DFT results

At the HSE06 level, a two-dimensional structure of rhombohedral GeSb2Se4 in R3m (layer count 1) (remark: doubtful) shows an electron affinity of 4.69 eV. At the HSE06 level, the (110) surface plane of tetragonal GaAgTe2 in I-42d (8.9 Å thin film) shows an electron affinity of 3.68 eV. According to r2SCAN, the (100) surface plane of tetragonal VNa3O4 in I-42m (7.5 Å thin film) has an electron affinity of 3.13 eV. At the HSE06@PBE level, the (11-20) surface of SrGaSiH in P3m1 (6.3 Å film) shows an electron affinity of 3.72 eV. According to r2SCAN, the (11-20) surface plane of rhombohedral PbMgSeTe in R3m (4.3 Å thin film) has an electron affinity of 3.12 eV. At the PBE level, the (101) surface plane of tetragonal PdLi2H4 in I4/mmm (3.7 Å thin film) shows an electron affinity of 3.07 eV. According to PBEsol, the (11-20) surface plane of rhombohedral ordered HgSe0.5Te0.5 in R3m (9.0 Å thin film) has an electron affinity of 4.50 eV. According to rev-vdW-DF2, a two-dimensional structure of α-GeSe (layer count 1) has an electron affinity of 3.54 eV. Measurements on GeSe (Pnma) find an electron affinity of 4.27 eV (ionisation energy less the band gap). At the rSCAN level, the (110) surface plane of zinc-blende CdTe in F-43m (11.4 Å thin film) shows an electron affinity of 3.82 eV. As measured, CdTe (zinc blende, F-43m) has an electron affinity of 4.28 eV (300 K). At the LDA level, the (100) surface plane of orthorhombic ordered Si0.5Ge0.5 in Ama2 (H-terminated 7.8 Å slab) shows an electron affinity of 3.63 eV. According to PBE+D3, a sheet of AuBr in P42/ncm (4 layers) has an electron affinity of 3.33 eV. At the PBE+rVV10L level, the (110) surface plane of zinc-blende GaSb (17.6 Å thin film) shows an electron affinity of 4.13 eV. As measured, it has an electron affinity of 4.06 eV (single crystal, (110) face, photoelectric threshold minus gap).